Task: estimate the DFT-r2SCAN result for SrScZrN3 [P4/nmm].
Answer: theoretical band gap 0.00 eV

Task: estimate the r²SCAN+rVV10 result for DyAl2PBr6 [P3] (remark: 4f levels left out).
Answer: theoretical band gap 0.69 eV

Task: estimate the r²SCAN+rVV10 result for CuAlSn2O6 [C2/m].
Answer: theoretical band gap 0.31 eV

Q: What does r²SCAN+rVV10 give for Ba3Mn2As2Te2 [R-3m]?
A: The theoretical band gap is 0.76 eV.

Measurements on SrCuO2 (Cmcm) find an optical gap of 1.42 eV (roughly, for light polarised along the Cu–O chains, at 300 K, by optical absorption and photoreflectance, on a single crystal).
Task: estimate the DFT-r2SCAN result for SrCuO2 [P6/mmm].
Answer: theoretical band gap 0.00 eV

Q: What does DFT-r2SCAN give for Mg5O3 [I4/mmm]?
A: The theoretical band gap is 0.00 eV.

Q: What does DFT-HSE06 give for Cs2Hg3Sn2 [I213]?
A: The theoretical band gap is 0.34 eV.

Q: What does DFT-r2SCAN give for FeRuSi2 [P2_1]?
A: The theoretical band gap is 0.00 eV.

Task: estimate the DFT-HSE06 result for NdCuMnTe3 [Cmcm] (remark: 4f levels left out).
Answer: theoretical band gap 0.93 eV

Q: What does DFT-r2SCAN give for BaCo4N2 [Cmmm]?
A: The theoretical band gap is 0.00 eV.

Q: What does DFT-r2SCAN give for Fe2GaGe [I4/mmm]?
A: The theoretical band gap is 0.00 eV.

Task: estimate the DFT-HSE06 result for KCu2F6 [Ima2].
Answer: theoretical band gap 0.00 eV

Q: What does DFT-r2SCAN give for CoPaO4 [I4_1/amd]?
A: The theoretical band gap is 0.38 eV.

Task: estimate the r²SCAN+rVV10 result for Y2ZnAs2Se [Pnma].
Answer: theoretical band gap 0.06 eV

Task: estimate the DFT-HSE06 result for La2MnCd2P4 [P2_1/m].
Answer: theoretical band gap 0.00 eV

Task: estimate the DFT-HSE06 result for Sr2La2O5 [Cmce].
Answer: theoretical band gap 4.95 eV